DFT results

InAu₂Fe (space group Pmmm, orthorhombic), ε_[100] = -1.5%, uniaxial by HSE03 (remark: doubtful) -> V/N 17.5 Å³ per atom
Cu₂VGe (space group I4/mmm, tetragonal), ε_[110] = +2%, uniaxial by SevenNet-0 (machine-learned potential) -> V/N 13.3 Å³ per atom
Al₅InP₃Sb₃ (space group P3m1, trigonal), -1.6% (0001) biaxial strain by mBEEF -> V/N 24.8 Å³ per atom
GaInSSe (space group R3m, rhombohedral) by CHGNet 0.3.0+D3(BJ) (machine-learned potential) -> V/N 24.6 Å³ per atom
Ag₂SrS₂ (space group C2/c, monoclinic) by r²SCAN -> V/N 23.1 Å³ per atom
NdS2 (space group P21/c) by PBEsol -> V/N 20.5 Å³ per atom; vs observed: NdS2 (P4/nmm): volume 21.65 Å³/atom (diffraction)
AgMg₂BaSi (space group I4mm, tetragonal), +3% (001) biaxial strain by r²SCAN -> V/N 25.9 Å³ per atom
CuMn₇O₈ (space group P4/mmm, tetragonal) by r2SCAN+rVV10 (remark: not the ground state) -> V/N 10.6 Å³ per atom
Cd₂SeTe (space group P3m1, trigonal), +3% (112̄0) biaxial strain by HSE06 -> V/N 33.1 Å³ per atom
Ir₃Pt₄W (space group I4/mmm, tetragonal) by r²SCAN -> V/N 14.9 Å³ per atom
La₂SrS₂F₄ (space group I4/mmm, tetragonal) by SevenNet-0+D3(BJ) (machine-learned potential) -> V/N 17.9 Å³ per atom
Tl₄CuIr₃La₂ (space group P4̄m2, tetragonal) by r²SCAN -> V/N 22.9 Å³ per atom
Cd₂BaLi₂Ge₂ (space group R3̄m, rhombohedral), ε_[11̄00] = -1%, uniaxial by PBEsol -> V/N 21.9 Å³ per atom
CoMgIn3 (space group Pm-3m) by PBEsol -> V/N 23.4 Å³ per atom
WTiNa₂N₄ (space group I4̄, tetragonal) by HSE06 -> V/N 14.8 Å³ per atom
ZnGeO3 (space group R32) by r2SCAN+rVV10 -> V/N 9.7 Å³ per atom